With HSE06, we obtain for Ba3NiO4 (R-3c) an atomic volume of 18.4 Å³ per atom.

With PBEsol, we obtain for NbSrP2O8 (C2/m, monoclinic) (remark: doubtful: a missing or small moment may come from starting with too little spin, or none) a density of electronic states g(E) within roughly 0.4 eV on either side of the Fermi level of 0.468 states/eV per atom.

Calculations on ordered Hf0.5Ti0.5Al (P4/mmm, tetragonal) with optB88-vdW yield a lowest zone-centre optic mode frequency (negative when imaginary) of 199.1 cm-1.

With HSE06+BSE, we obtain for strontium thioaluminate (SrAl2S4) (I422, tetragonal) (on the lattice of BaAl2S4) a refractive index at 589 nm including excitonic effects of 2.280.

With r²SCAN+D3(BJ), we obtain for HfZrTiSe6 (Cm) a maximum zone-centre vibrational frequency of the computational cell of 274.2 cm-1.

Calculations on In2Cu2Co (P3m1, trigonal) (at 16 GPa) with HSE06 yield a calculated E_gap of 0.00 eV.

Calculations on ThGeSe (I4/mmm, tetragonal) with HISS yield an atomic volume of 23.9 Å³ per atom.

With PET-OMAD-S (machine-learned potential), we obtain for Mo5W2Ta (I4/mmm, tetragonal) a lowest zone-centre optic mode frequency (negative when imaginary) of 117.5 cm-1.

Calculations on lead hafnium oxide (PbHfO3) (R3m, rhombohedral) with HSE06 yield a calculated E_gap of 4.09 eV. As measured, PbHfO3 (perovskite, Pbam) has a band gap of 3.4 eV (optical measurement).

Calculations on ScRhZn4 (F-43m) with r2SCAN yield an atomic volume of 14.3 Å³ per atom.

Calculations on CuAuPd (I4mm, tetragonal) with HSE06 yield a calculated E_gap of 0.00 eV.

With PBEsol, we obtain for BiInAg2Cl6 (R3, rhombohedral) (on the lattice of Na2InBiCl6) a mean high-frequency relative permittivity of 4.520, a long-wavelength refractive index n∞ averaged over polarisation directions of 2.126 and a double refraction (ne − no) of -0.023.